Calculated properties

Ge2HfTiO6 (No. 107) by HSE03 -> calculated direct gap Eg,dir 3.736 eV
Ga2Mg4O7 (No. 194), at p = 4 GPa by GGA-PBEsol -> calculated direct gap Eg,dir 2.873 eV
GaYN2 (No. 115) by GGA-PBEsol -> calculated direct gap Eg,dir 1.615 eV
ZrS2, 2D form, uniaxial strain εyy = +2.4%, y in-plane and ⊥ shortest lattice vector by LDA -> calculated direct gap Eg,dir 1.355 eV
ordered Ge0.1Si0.9 (No. 82) by GGA-PBE -> calculated direct gap Eg,dir 1.254 eV
ScInSe2Te, sheet by HSE06+D3(BJ) -> calculated direct gap Eg,dir 1.669 eV
K2CdF2Cl2 (P4/mmm) by HSE06@PBE -> calculated direct gap Eg,dir 5.521 eV
Al2Se3 (No. 146), (0001) biaxial strain, ε = +0.75% by PBE+D4 -> calculated direct gap Eg,dir 1.109 eV; vs expt.: unstrained Al2Se3 (defect wurtzite, P63mc): band gap = 3.1 eV (300 K)
cubic HfO2 (Fm-3m) by GGA-PBEsol -> calculated direct gap Eg,dir 3.610 eV; vs expt.: HfO2 (phase not stated): smallest direct gap = 5.9 eV
ordered Ge0.375Si0.625 (No. 38), (001) plane strained biaxially by +4.5%, remaining dimensions unchanged by WC (remark: doubtful: the gap is so narrow that the bands may be crossed or inverted) -> calculated direct gap Eg,dir 0.234 eV
ordered Mg0.5Cd0.5Te (No. 156) by r²SCAN -> calculated direct gap Eg,dir 1.778 eV
BCT-ZnO by LDA -> calculated direct gap Eg,dir 0.769 eV; vs expt.: ZnO (wurtzite, P63mc): band gap = 3.2 eV
GaTlSSe (No. 187), uniaxial [11-20] strain of +3%, laterally clamped by r²SCAN (remark: doubtful: the gap is so narrow that the bands may be crossed or inverted) -> calculated direct gap Eg,dir 0.063 eV
Sn2Hf2S7Se (No. 8) by HSE -> calculated direct gap Eg,dir 1.029 eV
h-BN (P63/mmc), -2% uniaxial strain along [1-100] by GLLB-SC -> calculated direct gap Eg,dir 6.447 eV; vs expt.: BN (hexagonal (h-BN), P63/mmc): smallest direct gap = 6.4 eV (film, 300 K, photocurrent spectroscopy)
InGa2P3 (Imm2) by HSE06@PBE -> calculated direct gap Eg,dir 2.084 eV